DFT results

With DFT-r2SCAN, we obtain for B1 CeSb (remark: the magnetic order is undecided) a net spin moment of 0.0 μ_B/atom. In the lab, it shows a saturation moment per atom of 1 μB (field-aligned paramagnetic phase above the 1/3 plateau, single crystal, SQUID magnetometry).
With r2SCAN+rVV10, we obtain for the (01-1) surface of C14H12N4S2F2 [P-1] a γ_surf of 0.1 J/m².
Calculations on a (100)-oriented KCl₅ surface [P1̄] with r2SCAN+rVV10 yield an ionization potential of 7.2 eV.
With DFT-r2SCAN, we obtain for Ti₅TaCo₄ [P4/mmm] a shear modulus of 79 GPa and a modulus of elasticity of 202 GPa.
With r2SCAN+rVV10, we obtain for (HPOI₃)(AsF₆) [Pnma] a formation enthalpy of -1.6 eV per atom.
With DFT-r2SCAN, we obtain for the (11-2) surface of Ca5Si2N6 [C2/m] an ionization potential of 2.8 eV.
With DFT-r2SCAN, we obtain for HoTi₂Ga₄ [I4/mmm] (non-spin-polarized) a formation enthalpy of -0.6 eV per atom.
With DFT-r2SCAN, we obtain for Rb₂KAsF₆ [Fm3̄m] a D_calc of 3.54 g/cm^3, a signed distance to the hull of all other phases (positive above) of 76 meV/atom and an atomization energy per atom of 3.71 eV per atom.